DFT results

Th3P4 (space group R-3m) by PBEsol => ρ 8.045 g/cm³, average nearest-neighbor distance 2.825 Å, unit-cell parameter a 4.650 Å, unit-cell parameter c 27.12 Å, average P-site bond length (first coordination sphere) 2.835 Å; vs experimental value: Th3P4 (I-43d): density = 8.59 g/cm³ (X-ray)
Mg3S2SnTe2 (space group P3m1, #156), pressurized to 6 GPa by r2SCAN => theoretical minimum vertical band gap 1.202 eV
Mo3Ge2Sn (space group P3m1) by PBEsol => volume 20.0 Å^3/atom
ordered AlP0.8As0.2 (space group I-4m2, #119) by r2SCAN (remark: without LO-TO splitting) => maximum zone-center phonon frequency (no LO-TO splitting) 480 cm⁻¹
CCsFO3Sr (space group P-6m2, #187), (11-20) plane strained biaxially by -0.75% by r²SCAN+D3(BJ)-ATM => E_strained − E_unstrained 0.591 meV atom⁻¹, ⟨σ∥⟩ (tension positive) -0.735 GPa
InAlPSb (space group Pmm2), at 0.5 GPa by HSE06 => theoretical energy band gap 0.90 eV
Ag2AlSr2 (space group Immm, #71) by r²SCAN+SOC => D(E) averaged from about 0.2 eV below to about 0.2 eV above EF 0.508 states/eV per atom
AgNb5 (space group Cmmm, #65), -3% strain applied along the [100] axis by r2SCAN => theoretical energy band gap 0.00 eV
ordered Cs0.25Rb0.5K0.25H (space group P4/mmm, #123), (001) plane strained biaxially by -3% by PBEsol => softest optical mode frequency at q = 0 (negative if unstable) 35.55 cm⁻¹
Cd3LiO4Tl (space group Cm, #8) by PBEsol => enthalpy of formation -1.06 eV atom⁻¹
Ca2CuO3 (space group Immm), -1% uniaxial strain along [100] by PBEsol+DMFT => theoretical energy band gap 1.07 eV; vs experimental value: unstrained Ca2CuO3 (Immm): band gap = 1.7 eV (electron spectroscopy)
Br6CsLi4Rb (space group C2/m, #12) by HSE06 => electron effective mass m* 0.36 m₀
Ag3NbTa (space group Cmcm, #63) by HSE12s => volume 17.5 Å^3/atom
S2SnTe2Ti (space group P3m1, #156) by r²SCAN+D3(BJ) => enthalpy of formation -0.70 eV atom⁻¹
LiNaO4Se (space group I-4, #82) by r2SCAN => enthalpy of formation -1.50 eV atom⁻¹
I2PRh (space group P3m1, #156) by rVV10 => maximum zone-centre vibrational frequency of the computational cell 412.5 cm⁻¹
ordered AlAs0.5Sb0.5 (space group P-4m2, #115) by rSCAN => electron effective mass m* 0.18 m₀
CsMg4P3 (space group P4/mmm, #123) by PBEsol => softest optical mode frequency at q = 0 (negative if unstable) 41.59 cm⁻¹, ⟨ε∞⟩ 6.843, mean long-wavelength refractive index 2.616
AsSSc2 (space group R-3m, #166) by LDA => volume 18.0 Å^3/atom
AgCoRu (space group I4mm, #107) by PET-OMat-S (machine-learned potential) => enthalpy of formation 0.36 eV atom⁻¹
Sb2Si2TaV (space group P4mm, #99) by vdW-DF3-opt1 => D(E) averaged from about 0.2 eV below to about 0.2 eV above EF 0.255 states/eV per atom
O3SiZn ilmenite by MACE-MPA-0 (machine-learned potential) (remark: without LO-TO splitting) => maximum zone-center phonon frequency (no LO-TO splitting) 746 cm⁻¹
Sr2Sc2O5 (space group C2/m), on the lattice of Ba2Sc2O5 by r2SCAN => total (electronic + ionic) dielectric constant 22.3
La2O6SrZr (space group R-3, #148) by SevenNet-l3i5 (machine-learned potential) => C44 42.94 GPa, νH 0.272, polycrystalline longitudinal elastic wave velocity vl 5.324 km/s, polycrystalline shear wave velocity 2.979 km/s, elastic-constant Debye temperature TD 387.4 K
KNaHfF6 (space group P312) by HSE06 => theoretical minimum vertical band gap 9.348 eV, arithmetic mean of the Voigt and Reuss shear moduli 10.59 GPa, VRH Young's modulus 27.25 GPa, C11 44.75 GPa, C12 21.85 GPa, C13 13.10 GPa
BaGa2O4 (space group P21, #4), cell parameters taken from SrGa2O4 by PBEsol (remark: without LO-TO splitting) => maximum zone-center phonon frequency (no LO-TO splitting) 808 cm⁻¹
Cd2Ni3Si (space group R-3m, #166) by RPA@r²SCAN => enthalpy of formation -0.20 eV atom⁻¹
AlGaS2Se (space group Cm, #8), (100) plane strained biaxially by -0.5% by r2SCAN => longest Ga–neighbour distance in the first coordination sphere 2.422 Å, strain along the (100) plane normal 0.157 %
Al2B2InN5 (space group Imm2, #44), +3% strain along [001], no Poisson relaxation by PBEsol (remark: without LO-TO splitting) => maximum zone-center phonon frequency (no LO-TO splitting) 910 cm⁻¹
Cu2Sb-type MnAlGe (space group P4/nmm), at 15 GPa by r2SCAN => D(E) averaged from about 0.2 eV below to about 0.2 eV above EF 0.279 states/eV per atom, spin polarization near the Fermi level 31.30 %, maximum local spin moment 2.304 μB; vs experimental value: MnAlGe (Cu2Sb type, P4/nmm) at ambient pressure: ordered moment = 1.7 μB (for Mn, M(I) site)
ordered Sc0.5Al0.5N (space group P3m1, #156) by PBEsol => softest optical mode frequency at q = 0 (negative if unstable) 207.2 cm⁻¹, mean phonon thermal conductivity κph at a temperature of 300 K 69.27 W/m-K, in-plane (⊥ c) lattice thermal conductivity at 300 K 74.83 W/m-K, c-axis lattice thermal conductivity at 300 K 58.14 W/m-K, average lattice thermal conductivity of the isotopically pure crystal at 300 K 69.30 W/m-K
ordered In0.5Al0.5GaSe3 (space group Cm, #8) by rMS-RPBEl => volume 24.5 Å^3/atom